First-principles data

1. palladium(II) bromide (C2/c, #15), Te atom occupying a Br lattice site, 6.25% Te-doped: PBE+D3(BJ) lattice parameter a 12.41 Å, unit-cell edge length b 3.976 Å, lattice parameter c 6.732 Å, average of the 2 shortest interatomic distances from the doping site 2.533 Å, atomic volume change ΔΩ/Ω0 -1.403 %
2. NbSiC2 (P3m1, #156), neutral Nb-site vacancy (site 1 of 2), 32-atom host supercell: MS2 average DOS within approximately ±0.4 eV of the Fermi level 0.231 states/eV per atom
3. Al3P2As(11-20) surface (P3m1, #156), film thickness 5.9 Å: PBE+D3(BJ) E_vac − E_VBM 5.42 eV
4. NiAs2 (Fm-3m), (111) surface, 13.4 Å film: DFT (PBEsol) average DOS within approximately ±0.2 eV of the Fermi level 0.459 states/eV per atom
5. Pb4Se3S (Pm-3m): PET-OMAD-S (machine-learned potential) mean atomic volume 27.8 Å^3/atom
6. potassium iodide, (001)-oriented film, t ≈ 11 Å, outermost K atoms replaced with Rb: HSE06@PBE electron affinity (EA) 1.37 eV
7. RuFe(110) surface (Pm-3m, #221), film thickness 6.3 Å: DFT (PBE) average DOS within approximately ±0.2 eV of the Fermi level 1.384 states/eV per atom, near-EF spin polarization 6.18 %, highest spin moment of any atom 2.842 μ_B
8. wurtzite MgSe (P63mc): DFT (PBEsol) bulk modulus B 48 GPa; vs experimental value: MgSe (Fm-3m): bulk modulus = 62.8 GPa (powder, energy-dispersive X-ray diffraction under pressure)
9. ReRuB4 (P-6m2, #187), neutral B-site vacancy (site 1 of 2), 24-atom host supercell: r2SCAN meta-GGA average outward relaxation of the first-neighbor shell around the defect -0.049 Å, largest host-atom relaxation distance 0.049 Å
10. Na2AgBi3S6 (P-1, #2), Sb atom occupying a Bi lattice site (site 2 of 2), sublattice concentration 1/6: DFT (PBE) lattice parameter a 4.040 Å, unit-cell edge length b 7.120 Å, lattice parameter c 10.66 Å, average of the 6 shortest interatomic distances from the doping site 2.792 Å, atomic volume change ΔΩ/Ω0 -0.737 %
11. NbWS4 (Pmma), sheet, 2 layers: PBE+D3(BJ) average distance from each atom to its closest neighbor 2.419 Å, vertical distance between the top and bottom atoms 9.148 Å, average spacing between adjacent layers 5.995 Å
12. CaFCl (P63/mmc, #194), neutral H interstitial defect, 24-atom supercell, elemental reference states: DFT (PBE) E_form 2.59 eV
13. hcp silver, substitutional Ge impurity, sublattice concentration 1/36: DFT-LDA (remark: doubtful: it includes the strain energy of another functional's geometry) substitution energy -0.10 eV
14. ZrVS2Se2 (Pm, #6), 2D sheet, 2 ML: vdW-DF-C09 work function 5.64 eV
15. CdHgTe2 (P3m1, #156), Ga atom occupying a Hg lattice site, sublattice concentration 1/9: DFT-LDA (remark: doubtful) substitution energy 0.22 eV
16. Zn4S3Te (Amm2, #38): DFT (PBE) mean atomic volume 22.4 Å^3/atom
17. cesium lead bromide(100) surface (I4/mcm, #140), film thickness 16.6 Å: DFT-LDA E_vac − E_VBM 6.28 eV; vs experimental value: CsPbBr3 (orthorhombic perovskite, Pnma): ionisation energy = 6.53 eV (film, UPS with fitted band onset)
18. V2CO2 (I-4m2, #119), 2D sheet, 3 ML: r2SCAN+rVV10 (remark: doubtful) work function 5.62 eV
19. NaLiTaNbO6 (R3, #146): DFT-LDA elastic constant C33 245.7 GPa, elastic constant C44 74.04 GPa, frequency of the highest optical mode at Γ in the computed cell 930.5 cm^-1, mixing energy relative to NaLiTa2O6 and NaLiNb2O6 in the R3 structure 1.123 meV atom⁻¹, Poisson's ratio νH in the Hill approximation 0.255, longitudinal wave speed cL in a polycrystal 6.293 km/s
20. CuAu-I ordered InGaAs2 (P-4m2, #115), neutral As-site vacancy, 32-atom host supercell: revPBE (remark: doubtful) net spin magnetization integrated over the cell 0.397 μ_B, highest spin moment of any atom 0.071 μ_B
21. Cd3HgS3Se (P3m1, #156): r2SCAN meta-GGA lattice parameter a 4.220 Å, lattice parameter c 13.74 Å
22. Ru2Al3 (I4/mmm), (001) surface, 14.3 Å film: DFT-LDA (remark: doubtful: it includes the strain energy of another functional's geometry) γ_surf 1.49 J/m2
23. TaMoGe2Si2(100) surface (C2/m, #12), film thickness 12.2 Å: DFT (PBEsol) theoretical band gap 0.00 eV
24. Ga2NP (P3m1, #156), S atom occupying a N lattice site (site 1 of 2), sublattice concentration 1/8: r2SCAN meta-GGA substitution energy -0.37 eV